formula	symmetry	system	method	remark	result	lab value
β-Mn2V2O7	C2/m	-	DFT (PBE)	not the ground state	a 6.437 Å; lattice parameter b 8.741 Å; c lattice constant 5.052 Å	a = 6.713, b = 8.725, c = 4.969 Å (beta, monoclinic, diffraction, on the paper's own axes)
ordered Ga₀.₅Al₀.₅P₀.₅Sb₀.₅	R3m	Ge_Ga, 1 in 7	DFT (PBEsol)	-	a 4.073 Å; c lattice constant 20.54 Å; average distance from the dopant site to its 4 nearest neighbors 2.581 Å; change in average atomic volume -0.149 %	-
ordered MoS₀.₅SeTe₀.₅	P3m1	-	PBE+D3(BJ)	-	a 3.296 Å; c lattice constant 12.77 Å	-
Hg₃Zn₃STe₅	P3m1	Cu_Zn (site 2 of 3), 11.1% Cu	DFT (r2SCAN)	-	a 4.367 Å; c lattice constant 21.84 Å; average distance from the dopant site to its 4 nearest neighbors 2.591 Å; change in average atomic volume -1.164 %	-
GaAlN2	P3m1	-	DFT (PBE)	-	a 3.172 Å; c lattice constant 15.42 Å	-
C₂Si	P3m1	Ga_C (site 4 of 4), 2.78% Ga	DFT (r2SCAN)	-	a 2.954 Å; c lattice constant 7.261 Å; average distance from the dopant atom to the nearest neighboring atom 1.831 Å; change in average atomic volume 2.847 %	-
ScAlN2	P4/mmm	-	DFT (PBEsol)	-	a 3.034 Å; c lattice constant 4.310 Å; density ρ 4.185 g/cm3; average distance from each atom to its closest neighbor 2.145 Å; minimum interatomic distance 2.145 Å	-
ordered Hf₀.₅Zr₀.₅	P-6m2	Sc_Zr, 1 in 18	DFT (PBE)	-	a 3.218 Å; c lattice constant 5.110 Å; average distance from the dopant site to its 12 nearest neighbors 3.189 Å; change in average atomic volume -0.023 %	-
SnPtS₄	P3m1	-	PBE+D3(BJ)	-	a 3.607 Å; c lattice constant 10.90 Å	-
ordered Sn₀.₅Ge₀.₅Se₂	P-3m1	-	PBE+D3(BJ)	-	a 3.775 Å; c lattice constant 22.84 Å	-
ordered Cd₀.₅Zn₀.₅Te	P3m1	As_Te (next to 1 Cd and 3 Zn), 12.5% As	DFT (r2SCAN)	-	a 4.390 Å; c lattice constant 7.375 Å; average distance from the dopant site to its 4 nearest neighbors 2.477 Å; change in average atomic volume -3.642 %	-
VNbAs₂Br₂	-	two-dimensional (2D) nanosheet	DFT (PBEsol)	-	a 3.378 Å; lattice parameter b 5.835 Å; average distance from each atom to its closest neighbor 2.513 Å; z_max − z_min of the atomic positions 3.368 Å; average nearest-neighbor distance around Nb (CN = 6) 2.607 Å	-
ZrTaCN	P3m1	-	DFT (PBE)	-	a 3.142 Å; c lattice constant 5.473 Å	-
InGaS₃	R3c	-	DFT (r2SCAN)	-	a 6.386 Å; c lattice constant 17.16 Å; density ρ 4.615 g/cm3; average distance from each atom to its closest neighbor 2.414 Å; minimum interatomic distance 2.378 Å	-
Si₂CGe	P3m1	-	DFT (PBE)	-	a 3.461 Å; c lattice constant 5.955 Å; density ρ 3.784 g/cm3; average distance from each atom to its closest neighbor 2.048 Å; minimum interatomic distance 1.920 Å	-
alpha-trisilicon tetranitride	-	Ge_Si (site 2 of 2), 1 in 12	DFT (PBEsol)	-	a 7.842 Å; c lattice constant 5.675 Å; average distance from the dopant site to its 4 nearest neighbors 1.834 Å; change in average atomic volume 1.536 %	-
V₅S₄	I4/m	Se_S, 1 in 12	DFT (r2SCAN)	-	a 8.958 Å; c lattice constant 3.182 Å; average distance from the dopant site to its 6 nearest neighbors 2.497 Å; change in average atomic volume 1.067 %	-
Cu2GaAlSe4	I-4	Hg substituting for Cu (site 2 of 2), 1 in 8	DFT (PBE)	-	a 5.730 Å; c lattice constant 11.31 Å; average distance from the dopant site to its 4 nearest neighbors 2.696 Å; change in average atomic volume 3.745 %	-
ordered Cs₀.₂₅Rb₀.₇₅I₀.₅Br₀.₅	I4/mmm	-	DFT (PBE)	-	a 7.427 Å; c lattice constant 14.66 Å; density ρ 3.299 g/cm3; average distance from each atom to its closest neighbor 3.633 Å; average nearest-neighbor distance around Rb (CN = 6) 3.687 Å	-
cesium calcium tribromide	P6₃/mmc	-	DFT (r2SCAN)	-	a 7.847 Å; c lattice constant 7.120 Å; density ρ 3.609 g/cm3; average distance from each atom to its closest neighbor 3.088 Å; minimum interatomic distance 2.880 Å	CsCaBr3 (Pm-3m): density = 3.72 g/cm³ (Eu2+-doped)
GeSi₂	P-1	-	DFT (PBEsol)	-	a 3.894 Å; lattice parameter b 5.504 Å; c lattice constant 6.738 Å; density ρ 3.420 g/cm3; average distance from each atom to its closest neighbor 2.364 Å; average nearest-neighbor distance around Ge (CN = 4) 2.411 Å	-
Na₂Au	I4/mcm	-	DFT (PBEsol)	-	a 7.284 Å; c lattice constant 5.560 Å; density ρ 5.470 g/cm3; average distance from each atom to its closest neighbor 2.950 Å; minimum interatomic distance 2.780 Å	a = 7.402, c = 5.511 Å (Fe2B type)
rock-salt columbium carbide	-	-	DFT (r2SCAN)	-	a 4.482 Å; density ρ 7.742 g/cm3; average distance from each atom to its closest neighbor 2.241 Å; average nearest-neighbor distance around Nb (CN = 6) 2.241 Å	a = 4.46 Å (fcc), density = 7.8 g/cm³ (298 K)
ordered Hf₀.₅Ti₀.₅O₂	Pmma	-	DFT (PBE)	-	a 3.920 Å; lattice parameter b 3.904 Å; c lattice constant 10.14 Å; density ρ 6.214 g/cm3; average distance from each atom to its closest neighbor 1.996 Å; minimum interatomic distance 1.956 Å	Hf0.5Ti0.5O2 (Pbcn): density = 7.21 g/cm³